Computed values

- CdCu₂GeSe₃S (space group Cm, monoclinic): r2SCAN meta-GGA mean atomic volume 22.2 Å³ per atom
- AlFePu (space group C2/m, monoclinic): r2SCAN meta-GGA mean atomic volume 18.4 Å³ per atom
- La₅AsTe₄ (space group I4/mmm, tetragonal): r2SCAN meta-GGA mean atomic volume 33.4 Å³ per atom
- Zn₂CuF₅ (space group Cmcm, orthorhombic): r²SCAN0 mean atomic volume 12.1 Å³ per atom
- BiYO₄ (space group P2/c, monoclinic): r2SCAN meta-GGA mean atomic volume 13.2 Å³ per atom
- CdMg₃Se₄ (space group P-43m, cubic): r²SCAN+rVV10 mean atomic volume 26.6 Å³ per atom
- Pt₂La₄I₃ (space group P-3m1, trigonal): HSE06+D3 mean atomic volume 32.2 Å³ per atom
- eta-Zn₂Mg (space group P6₃/mmc, hexagonal): r²SCAN+rVV10 mean atomic volume 15.8 Å³ per atom; vs experiment: volume 16.23 Å³/atom (diffraction)
- BaCeP₂O₈ (space group C2/m, monoclinic): r²SCAN+rVV10 mean atomic volume 15.1 Å³ per atom
- AuKS (space group Cmcm, orthorhombic): rev-vdW-DF2 mean atomic volume 27.1 Å³ per atom; vs experiment: volume 26.89 Å³/atom (diffraction)
- Ca5Al2Sb6 (space group Pbam): r²SCAN+rVV10 mean atomic volume 28.9 Å³ per atom
- AuNa₂As (space group Cmcm, orthorhombic): r2SCAN meta-GGA mean atomic volume 22.4 Å³ per atom